Calculated properties

GeSi5N8 (#166), -1% (0001) biaxial strain
functional: DFT (PBEsol)
average volume per atom: 8.4 Å³/atom

Ba2TiSnO6 (#38)
functional: DFT (PBE)
average volume per atom: 14.1 Å³/atom

In4GaSb5 (I-4m2)
functional: DFT (PBE)
average volume per atom: 35.2 Å³/atom

SrCu2S2 (#139)
functional: r2SCAN meta-GGA
average volume per atom: 17.8 Å³/atom

Co2Cu3 (#166)
functional: EAM (force field)
average volume per atom: 11.5 Å³/atom

Rb3CrBr6 (#139), pressurized to 8 GPa
functional: DFT (PBEsol)
average volume per atom: 30.0 Å³/atom

Hf2Zr2Ti3N7 (R3m), +0.75% biaxial strain in the (0001) plane
functional: DFT-LDA
average volume per atom: 10.5 Å³/atom

PtNi3Ge2Si2 (#6), +3% (001) biaxial strain
functional: SevenNet-0 (machine-learned potential)
average volume per atom: 13.9 Å³/atom

L10 PtPd, +0.75% (001) biaxial strain
functional: PET-OMat-S (machine-learned potential)
average volume per atom: 15.4 Å³/atom

phosphorus(III) bromide (#173), -1% (0001) biaxial strain
functional: rev-vdW-DF2
average volume per atom: 32.0 Å³/atom

SiSn (#44)
functional: optB88-vdW
average volume per atom: 28.1 Å³/atom

MnCo2Pd (P4mm), +1% uniaxial strain along [110]
functional: DFT (PBE)
average volume per atom: 12.9 Å³/atom

SnCu (#166)
functional: LAK
average volume per atom: 19.6 Å³/atom
measured: SnCu (P63/mmc): volume 19.33 Å³/atom (diffraction)

InGaPAs (#156), uniaxial strain ε = +0.75% along [0001]
functional: PET-OMAD-S (machine-learned potential)
average volume per atom: 24.2 Å³/atom

SnSi2O6 (C222), at 12 GPa
functional: SevenNet-0 (machine-learned potential)
average volume per atom: 11.5 Å³/atom

RuCo (#65)
functional: DFT-LDA
average volume per atom: 12.0 Å³/atom

BaLaAu10 (#47)
functional: DFT (PBEsol)
average volume per atom: 21.3 Å³/atom

AlBN2 (#25), pressurized to 4.5 GPa
functional: r²SCAN+D3(BJ)
average volume per atom: 10.5 Å³/atom

germanium
functional: DFT (PBEsol)
average volume per atom: 22.8 Å³/atom
measured: volume 22.63 Å³/atom (diffraction)

InNbS4 (#82)
functional: r²SCAN+D3(BJ)
average volume per atom: 26.5 Å³/atom

AlSc2N3 (#71)
functional: PET-OMat-S (machine-learned potential)
average volume per atom: 10.6 Å³/atom

InAlPAs (#160), +2% (0001) biaxial strain
functional: DFT (PBEsol)
average volume per atom: 24.8 Å³/atom

Zr3Ti5Si8 (#25), pressurized to 2 GPa
functional: vdW-DF
average volume per atom: 16.6 Å³/atom

In2SeS (P-6m2), P-6m2 order with 0% unlike pairs
functional: PBE+D3(BJ)
average volume per atom: 27.9 Å³/atom

MnPdNi2 (#160)
functional: DFT-LDA
remark: not the ground state; doubtful
average volume per atom: 11.2 Å³/atom

Ta2Nb4C3 (#12), C2/m atomic arrangement with 39% mixed pairs
functional: DFT-LDA
average volume per atom: 13.5 Å³/atom

15R-zinc monosulfide, uniaxial strain ε = -2.4% along [11-20]
functional: Stillinger-Weber (force field)
average volume per atom: 19.6 Å³/atom
measured: unstrained ZnS (15-layer polytype, R3m): volume 19.85 Å³/atom (diffraction)

NiCo2Se4 (Fd-3m)
functional: DFT (PBEsol)
average volume per atom: 16.4 Å³/atom

WVC2 (#25)
functional: PET-MAD-S 1.6 (machine-learned potential)
average volume per atom: 9.9 Å³/atom

CoAl3 (P4/mmm), +0.8% biaxial strain in the (001) plane
functional: r²SCAN+rVV10
average volume per atom: 13.8 Å³/atom

TiTaAlC (#187)
functional: DFT (PBE)
average volume per atom: 14.2 Å³/atom

MgNiTi2O6 (#146)
functional: DFT (PBEsol)
average volume per atom: 10.0 Å³/atom